Simulation summary

compound	symmetry	case	functional	remark	result	lab value
Sc2AlB5N8	Cm	-	DFT-PBEsol	-	hole effective mass (harmonic mean over directions) 1.393 m_0	-
MnP-type palladium monosilicide	-	(010)-oriented surface, 8.6-Å-thick slab	DFT-PBE	-	density of states within about 0.2 eV of the Fermi energy 0.412 states/eV per atom	-
gamma-molybdenum monocarbide	P-6m2	-	DFT (LDA)	-	density of states within about 0.4 eV of the Fermi energy 0.230 states/eV per atom	-
TiTaNbO6	C2/m	neutral tantalum-on-titanium antisite (Ta_Ti), 36-atom supercell, referenced to the pure elements	DFT-PBEsol	-	energy of formation 1.2 eV	-
PtTe	R-3m	sheet, 2 layers	r2SCAN+rVV10	-	density of states within about 0.2 eV of the Fermi energy 0.441 states/eV per atom	-
gallium telluride (GaTe)	I4/mcm	-	DFT-r2SCAN	-	V/N 29 A^3/atom	GaTe (C2/m): volume 29.94 Å³/atom (diffraction)
NaLi2H3	P-3m1	-	DFT-PBE	-	calculated lowest direct bandgap 3.850 eV	-
rock salt lead selenide	-	(001)-oriented surface, 15.5-Å-thick slab	DFT-r2SCAN	-	ionization potential (IP) 4.7 eV	-
HfSnO4	I41/amd	(101)-oriented surface, 9.7-Å-thick slab	DFT-r2SCAN	-	surface energy 1.2 J m⁻²	-
In2Ga2Al2Sb5As	Cm	pair in the close arrangement	MACE-MPA-0+D3(BJ) (machine-learned potential)	-	energy change ΔE on forming the pair from isolated defects -0.220 eV	-
InGaAlAs3	Imm2	(100)-oriented surface, 8.2-Å-thick slab	SCAN	doubtful: it includes the strain energy of another functional's geometry	surface energy 0.7 J m⁻²	-
SiSSe	-	atomically thin sheet	PBE+D3(BJ)	doubtful	ionization potential (IP) 5.8 eV	-
In2Ga2As3Sb	R3m	(11-20)-oriented surface, 6.4-Å-thick slab	DFT-PBEsol	-	surface energy 0.6 J m⁻²	-
AlBiO3	R-3	(11-20) surface, 7.6 Å film	DFT-PBEsol	-	electron affinity 3.4 eV	-
ZrTiSe2Te2	-	I substituting for Se (next to 2 Ti and 1 Zr) in a sheet, 25% I	rSCAN	doubtful	work function 4.8 eV	-
YN	P63/mmc	neutral Y vacancy, 48-atom cell, N-rich	DFT-PBEsol	doubtful	energy of formation 5.6 eV	-
tantalum nitride (TaN)	P-62m	-	r2SCAN+rVV10	-	density of states within about 0.4 eV of the Fermi energy 0.093 states/eV per atom	-
TiVCo2Si2	P21/m	-	WC	-	density of states within about 0.4 eV of the Fermi energy 0.791 states/eV per atom	-
CuPt-ordered Al0.5Ga0.5As	-	(11-20)-oriented surface, 12.2-Å-thick slab	revPBE+D3(BJ)	-	calculated Eg 1.0 eV	-
MnP-type PdGe	Pnma	(010) surface, 5.3 Å film	DFT-PBE	doubtful: it includes the strain energy of another functional's geometry	surface energy 1.1 J m⁻²	-
Mo	Im-3m	(111) surface, 3.6 Å film	DFT-PBEsol	-	density of states within about 0.2 eV of the Fermi energy 1.872 states/eV per atom	-
W2MoGe2Si4	Fmm2	neutral germanium-on-silicon antisite (Ge_Si) (next to 1 Ge, 3 Mo, 4 Si and 2 W), 27-atom supercell, referenced to the pure elements	DFT-r2SCAN	-	energy of formation 0.6 eV	-
ordered In0.5Ga0.5P	Pmn21	(100)-oriented surface, 8.1-Å-thick slab	revTPSS	-	calculated Eg 1.8 eV	bulk In0.5Ga0.5P (alloy, F-43m): band gap 1.85 eV (direct)
ordered Ge0.25Si0.75O2	P-4	substitutional aluminum impurity at the silicon site (Al_Si) (site 2 of 2), 1/6 substitution	DFT-r2SCAN	doubtful: it includes the strain energy of another functional's geometry	energy of substitution 2.7 eV	-
C54 TiSi2	Fddd	neutral N interstitial, under +2.4% of biaxial strain in the (001) plane, 36-atom cell	DFT-PBE	-	density of states within about 0.4 eV of the Fermi energy 0.358 states/eV per atom	-
α-titanium	-	(10-10)-oriented surface, 15.1-Å-thick slab	DFT (LDA)	-	density of states within about 0.2 eV of the Fermi energy 1.435 states/eV per atom	-
AuAg	R-3m	neutral gold-on-silver antisite (Au_Ag), 32-atom cell, Au-rich growth conditions	DFT (LDA)	doubtful: it includes the strain energy of another functional's geometry	energy of formation 0.0 eV	-
copper chromium disulfide (CuCrS2)	R3m	substitutional nickel impurity at the chromium site (Ni_Cr), 1/7 substitution	DFT-PBEsol	doubtful	net magnetic moment of the simulation cell (spin only) 15 Bohr magnetons; largest on-site spin moment 2.443 Bohr magnetons	-
Hf3S4Se2	-	atomically thin sheet	DFT-HSE06	doubtful	electron affinity 4.7 eV	-
MoReS3Se	Pm	-	rVV10	-	formation energy from the elements -0.6 eV/atom	-
B1 lead(II) sulfide	-	neutral sulfur-on-lead antisite (S_Pb), 32-atom cell, S-rich growth conditions	DFT (LDA)	doubtful: it includes the strain energy of another functional's geometry	energy of formation 1.3 eV	-
fluorite cerium dioxide	-	(111)-oriented surface, 12.5-Å-thick slab	DFT-PBE	-	calculated Eg 1.8 eV	bulk CeO2 (fluorite, Fm-3m): band gap 3.23 eV (diffuse reflectance)